Simulation summary

rSCAN gives Ti3VO8 (P-4m2) (+1.6% uniaxial strain along [001]) (remark: doubtful) an electronic density of states near the Fermi level (within about 0.4 eV) of 0.226 states/eV per atom and a DOS spin polarization near E$_F$ of 98.98 %.

PBE gives TiTa$_2$NbRu$_4$ (Cmmm, #65) (P = 8 GPa) a unit-cell parameter a of 6.540 Å, a length of lattice vector b of 8.615 Å, a cell length c of 4.305 Å, a density ρ of 12.42 g/cm^3, a ⟨d$_{NN}$⟩ of 2.673 Å and a minimum first-shell distance around Ru of 2.619 Å.

MACE-MPA-0 (machine-learned potential) predicts that α-Sn (Fd$\bar{3}$m, #227) (ε$_{biax}$ = -1% in the (111) plane) has a cell volume per atom of 35.5 Å3/atom. Experimentally, unstrained Sn (Fd-3m) has a volume of 34.19 Å³/atom (diffraction).

LDA predicts that fluorite-type Al2Cu (Fm-3m) has an electronic density of states near the Fermi level (within about 0.2 eV) of 0.273 states/eV per atom and an average band velocity magnitude at E$_F$ of 11.66 10⁵ m/s.

SevenNet-0 (machine-learned potential) gives MnSbTe3 (C2/m) (remark: doubtful: it includes the strain energy of another functional's geometry) an enthalpy of formation of -0.11 eV/atom.

PBEsol predicts that Fe$_3$Pt$_2$Ni$_3$ (Pmmm, #47) (ε$_{biax}$ = +0.5% in the (010) plane) has a cell volume per atom of 12.1 Å3/atom.

PBE predicts that V$_4$Mn$_3$Fe$_5$ (P6$_3$/mmc, #194) has an enthalpy of formation of -0.07 eV/atom.

r2SCAN gives a two-dimensional structure of ordered MoS$_{0.5}$Se$_{1.5}$ (under an in-plane biaxial strain of -1.6%) a harmonic mean of the directional hole effective masses of 0.634 m0, a strain energy of 8.228 meV atom⁻¹ and an avg. in-plane σ$_{2D}$ (tension > 0) of -2.597 N/m.

PBEsol gives a sheet of Hf2ZrTaSe8 (+1% uniaxial strain in its plane, at right angles to a shortest lattice vector) a calculated band-gap energy of 0.00 eV.

r2SCAN predicts that BaLaCuBO$_5$ (P4bm, #100) (+4.5% shear deformation between [001] and [100]) has a ⟨d$_{NN}$⟩ of 1.850 Å, a minimum first-shell distance around O of 1.381 Å and a longest O bond length in the first coordination shell of 1.985 Å.

PBE+U predicts that ZnO (-1.6% uniaxial deformation along [1$\bar{1}$00]) has a strain energy of 1.402 meV atom⁻¹ and an applied uniaxial stress (σ > 0 for tension) of -2.092 GPa.

SCAN predicts that CrWB$_4$ (P$\bar{6}$m2, #187) (remark: doubtful: it includes the strain energy of another functional's geometry) has an enthalpy of formation of -0.30 eV/atom.

PBEsol predicts that Zr$_3$CoNi$_4$Si$_4$ (Pm, #6) has a density ρ of 6.888 g/cm^3, a ⟨d$_{NN}$⟩ of 2.387 Å, a unit-cell parameter a of 6.202 Å, a length of lattice vector b of 3.737 Å, a cell length c of 7.077 Å and a conventional-cell β of 92.56 °.

PET-MAD-S 1.6 (machine-learned potential) predicts that Al$_5$N$_2$Sb$_2$As (C2, #5) has a lowest zone-center optical phonon frequency (negative if imaginary) of 100.6 1/cm.

revPBE gives Pb$_2$ZrGeO$_6$ (Amm2, #38) a calculated band-gap energy of 2.15 eV.

HSE06+D3(BJ)-ATM gives CdZn3S2Se2 (P3m1) (at 8 GPa) a calculated band-gap energy of 1.99 eV.